Simulation summary

| crystal | space group | system | functional | remark | result | experiment |
|---|---|---|---|---|---|---|
| intermetallic TaMo₆ | I4/mmm, no. 139 | - | EAM (force field) | without LO-TO splitting | ω_max(Γ) 241 cm^-1 | - |
| Ti4InGaC2 | R-3m | on the lattice of Hf4InGaC2 | r2SCAN | - | calculated bandgap 0.00 eV | - |
| BaCu2SiSe4 | I222 | -0.8% uniaxial strain along [100] | GLLB-SC | - | calculated minimum direct band gap 2.343 eV | unstrained BaCu2SiSe4 (P3221): band gap 2.62 eV (powder) |
| In₅SbTe₉ | P31m, no. 157 | - | SCAN+rVV10 | - | mean atomic volume 31.9 Å^3/atom | - |
| chromium cobalt nickel boride Cr₄CoNiB₄ | Pmmm, no. 47 | (100) in-plane biaxial strain of -1% | r2SCAN | - | DOS within ~0.2 eV of E_F 0.642 states/eV per atom; E_strained − E_unstrained 2.599 meV atom⁻¹; average of the two in-plane principal stresses (tension taken as positive) -4.854 GPa | - |
| intermetallic WCu | Pmma, no. 51 | - | r2SCAN | - | mean atomic volume 13.8 Å^3/atom | - |
| RbNaMgCdBi2 | Pmm2 | - | r2SCAN+SOC | doubtful: it includes the strain energy of another functional's geometry | E_f -0.45 eV/atom | - |
| intermetallic Co₃PtCu₄ | P2/m, no. 10 | (001) in-plane biaxial strain of +0.8% | PBEsol | - | magnetic moment per atom 0.61 μB/atom | - |
| RbMoTeO₆ | P3̄1m, no. 162 | - | r2SCAN | - | volumetric mass density 4.407 g/cm3; nearest-neighbor distance averaged over all atoms 2.069 angstrom; length of lattice vector a 5.354 angstrom; lattice parameter c 12.29 angstrom | - |
| tin nickel sulfide SnNi₃S₄ | P4̄3m, no. 215 | - | vdW-DF-C09 | - | E_f -0.19 eV/atom | - |
| intermetallic MnCo₅Ga₂ | I4/mmm, no. 139 | (110) in-plane biaxial strain of -1% | PBEsol | - | mean atomic volume 11.3 Å^3/atom | - |
| Cd₅Hg₂STe₆ | Cm, no. 8 | - | Stillinger-Weber (force field) | - | mean atomic volume 32.5 Å^3/atom | - |
| intermetallic Pd₅Cu | P6̄m2, no. 187 | - | HSE06 | - | mean atomic volume 14.5 Å^3/atom | - |
| LuScCu₂O₂Se₂ | P4mm, no. 99 | - | PBEsol | - | elastic stiffness c33 128.9 GPa; elastic stiffness c44 17.54 GPa; median of the energy distribution of optical transitions 4.713 eV; Poisson's ratio (Voigt–Reuss–Hill average) 0.343; longitudinal acoustic velocity (polycrystalline average) 4.396 km s⁻¹; transverse acoustic velocity v_T in polycrystalline form 2.151 km s⁻¹ | - |
| intermetallic FeZn₂ | I4/mmm, no. 139 | 120° spiral spin structure | LDA | - | DOS within ~0.4 eV of E_F 0.836 states/eV per atom; maximum site-projected spin moment 2.136 μB; energy referenced to the calculation started from parallel spins 234.3 meV per Fe atom | - |
| titanium niobium chromium nitride Ti₂Nb₂CrN₅ | R3̄m, no. 166 | R3̄m ordered phase, 43% dissimilar pairs | PBEsol | - | mean atomic volume 9.6 Å^3/atom | - |